First-principles data

With PET-OMat-S (machine-learned potential), we obtain for PtInPb (space group P4/nmm) a bulk modulus B_0 of 71 GPa.
Calculations on Re3S3Se2Te (space group Cm) with r2SCAN+D3(BJ) yield an atomic volume of 19.9 Å³ per atom.
With r2SCAN, we obtain for CoAlCl6 (space group C2) a computed bandgap energy of 1.86 eV.
With OFR2, we obtain for YAuOS (space group Cmme) (biaxially strained by +1% in the (001) plane) a computed bandgap energy of 0.56 eV.
Calculations on LaZr2Al (space group Cmcm) with HSE06 yield an electronic density of states near the Fermi level (within about 0.2 eV) of 0.970 states/eV per atom.
With r2SCAN, we obtain for HfO2 (space group P42/nmc) (+0.8% uniaxial strain along [110]) (remark: doubtful: the result may have an error that comes from the set-up or the analysis) an average electron effective mass of 0.86 mₑ.
With OFR2, we obtain for HfTaW2C4 (space group C2/m) (+0.8% biaxial strain in the (001) plane) an electronic density of states near the Fermi level (within about 0.2 eV) of 0.228 states/eV per atom, an E_strained − E_unstrained of 2.763 meV per atom and an average of the two in-plane principal stresses (tension taken as positive) of 5.566 GPa.
With PBEsol, we obtain for Mo2CuAl2Ga (space group I4/mmm) a ΔH_f of -0.02 eV atom⁻¹.
Calculations on α-Ta2C (space group P-3m1) (+2.25% shear strain between [1-100] and [0001]) with MS2 yield a computed bandgap energy of 0.00 eV. Measurements on unstrained Ta2C (P-3m1) find a band gap of 0 eV (a metal, no gap).
Calculations on Cu2C2N2SeO (space group P3m1) with PBEsol yield an atomic volume of 16.9 Å³ per atom.
Calculations on Sn3V3C4Ge2 (space group Pmm2) with PBEsol yield an atomic volume of 16.7 Å³ per atom.
Calculations on La2Ni2SnSiAs2 (space group P4mm) with HSE06 (remark: without LO-TO splitting) yield a highest phonon wavenumber at q = 0 (without LO–TO splitting) of 350 cm⁻¹.
Calculations on Ti6In2N (space group P-3m1) with PBEsol yield a ΔH_f of -0.64 eV atom⁻¹.
With rigid-ion Morse (force field), we obtain for delafossite CuAlO2 (space group R-3m) (-1% uniaxial strain along [0001]) an E_strained − E_unstrained of 2.379 meV per atom and a σ_uniaxial (tensile > 0) of -7.925 GPa.
Calculations on CuAu-ordered CuInS2 (space group P-4m2) (+1.6% biaxial strain in the (001) plane) with LDA yield an E_strained − E_unstrained of 2.589 meV per atom and an average of the two in-plane principal stresses (tension taken as positive) of 1.298 GPa.
With LDA, we obtain for MgCd4Zn3S8 (space group P3m1) (+1.6% uniaxial strain along [0001]) a m_h* (harmonic average over directions) of 0.439 mₑ.
With MACE-MPA-0 (machine-learned potential), we obtain for TaIrO4 (space group Pmn21) a bulk modulus B_0 of 213 GPa.
Calculations on Mn3Cr3Ge2 (space group R32) with PBEsol yield an electronic density of states near the Fermi level (within about 0.2 eV) of 1.060 states/eV per atom.
Calculations on Au5Zn3 (space group P4/mmm) (+0.5% biaxial strain in the (001) plane) with PBEsol yield an atomic volume of 15.8 Å³ per atom.
Calculations on LaMoN3 (space group Ama2) with evGW0@r2SCAN yield a computed minimum direct energy gap of 1.996 eV and an optical transition energy (median) of 6.080 eV.
Calculations on Ne (space group Fm-3m) (at 4 GPa) with evGW0@r2SCAN yield a computed bandgap energy of 20.98 eV. In the lab, Ne (solid, Fm-3m) at ambient pressure shows a band gap of 21.42 eV (Wannier exciton series limit, exciton absorption spectra).
Calculations on Pb3SSeTe (space group Imm2) with r2SCAN yield a m_h* (harmonic average over directions) of 0.131 mₑ.
With SevenNet-l3i5 (machine-learned potential), we obtain for AlIn2GaP3Sb (space group Pm) (biaxially strained by -0.8% in the (001) plane) an atomic volume of 25.4 Å³ per atom.
With PET-OMAD-S+D3(BJ) (machine-learned potential), we obtain for Cl (space group Cmce) (remark: doubtful: it relaxed to a cell whose proportions differ from the given one's by over 8%) an atomic volume of 23.8 Å³ per atom. Experimentally, it has a volume of 29.12 Å³/atom (160 K, diffraction).